Simulation summary

Task: estimate the HSE06@PBE result for Li2AgAs [Cmcm] (on the lattice of Li2AgSb).
Answer: calculated Eg^dir 0.926 eV

Measurements on unstrained ZrO2 (monoclinic, P21/c) find a smallest direct gap of 5.3 eV (electron energy loss spectroscopy).
Q: What does GW (G₀W₀@PBE) give for ZrO2 [Pca21, No. 29] ((001)-plane biaxial strain: -2%)?
A: The calculated Eg^dir is 5.373 eV.

Q: What does HSE06@PBE give for K4NaCl5 [C2/m, No. 12] ((001)-plane biaxial strain: -1%)?
A: The calculated Eg^dir is 6.317 eV.

Task: estimate the PBE result for La3Ti2N3O4 [I-4m2, No. 119] (uniaxially strained by -1% along [110]).
Answer: calculated Eg^dir 1.051 eV

In the lab, unstrained LaAlO3 (perovskite, R-3c) shows a band gap of 5.6 eV.
Task: estimate the HSE06@PBE result for cubic LaAlO3 ((111)-plane biaxial strain: +2%).
Answer: calculated Eg^dir 5.158 eV

As measured, unstrained MgTiO3 (R-3) has a band gap of 3.7 eV (298 K).
Q: What does PBEsol give for MgTiO3 [C2/c, No. 15] (with the lattice vectors of MgGeO3)?
A: The calculated Eg^dir is 3.522 eV.

Q: What does PBEsol give for MgZn5O6 [P3m1, No. 156] ((0001)-plane biaxial strain: +1%)?
A: The calculated Eg^dir is 0.940 eV.

Q: What does GW (G₀W₀@PBE) give for Hf3TiO8 [P2/m] (at 6 GPa)?
A: The calculated Eg^dir is 4.188 eV.

Q: What does HSE06 give for LiBiHf2O6 [P4/mmm, No. 123]?
A: The calculated Eg^dir is 3.817 eV.

Q: What does HSE06@PBE give for MgS [P63mc] (-0.5% uniaxial strain along [1-100])?
A: The calculated Eg^dir is 4.393 eV.

Task: estimate the LDA result for ScAgSe2 [P212121, No. 19] (with the lattice vectors of LuAgSe2).
Answer: calculated Eg^dir 0.775 eV

Q: What does HSE06@PBE give for Ge3SO6 [Cmcm, No. 63]?
A: The calculated Eg^dir is 3.969 eV.

When BAs (zinc blende, F-43m) is measured, the smallest direct gap is 4.12 eV (300 K, spectroscopic ellipsometry).
Q: What does r2SCAN+rVV10 give for BAs [P-6m2]?
A: The calculated Eg^dir is 0.876 eV.

Q: What does HSE06 give for CsAu [Pm-3m, No. 221] (uniaxially strained by -0.75% along [111])?
A: The calculated Eg^dir is 1.238 eV.

Experiment gives unstrained LiNbO3 (R3c) a smallest direct gap of 3.8 eV (single crystal, optical absorption).
Q: What does r2SCAN give for ferroelectric LiNbO3 [R3c, No. 161] (uniaxially strained by -1.5% along [11-20])?
A: The calculated Eg^dir is 4.008 eV.

Q: What does PBE give for BaPbHf2O6 [P4/mmm, No. 123] ((001)-plane biaxial strain: -1.5%)?
A: The calculated Eg^dir is 3.619 eV.

Task: estimate the HSE06@PBE result for NaLiNb2O6 [R3, No. 146] (biaxially strained by +3.6% in the (0001) plane, cell otherwise fixed).
Answer: calculated Eg^dir 4.907 eV

Task: estimate the r2SCAN result for CdZnO2 [P-6m2, No. 187].
Answer: calculated Eg^dir 0.427 eV

Task: estimate the HSE06 result for Ge3Si [R3m] (-2% biaxial strain in the (10-10) plane).
Answer: calculated Eg^dir 0.801 eV

Q: What does PBEsol give for Ba2HfTiO6 [P4/mmm, No. 123] (at 8 GPa)?
A: The calculated Eg^dir is 2.049 eV.

Task: estimate the HSE03 result for Bi4O3S3 [C2, No. 5].
Answer: calculated Eg^dir 1.760 eV

Q: What does PBEsol+D3(BJ) give for CdGeI4 [Pm, No. 6] (uniaxially strained by -2.25% along [010])?
A: The calculated Eg^dir is 2.120 eV.

Task: estimate the r2SCAN+D3(BJ)-ATM result for a freestanding sheet of GaSe (uniaxially strained in-plane by +3%, normal to a shortest lattice vector).
Answer: calculated Eg^dir 2.338 eV

Task: estimate the HSE06@PBE result for Zr3Si3N8 [R3, No. 146] (biaxially strained by +2.4% in the (0001) plane, cell otherwise fixed).
Answer: calculated Eg^dir 3.765 eV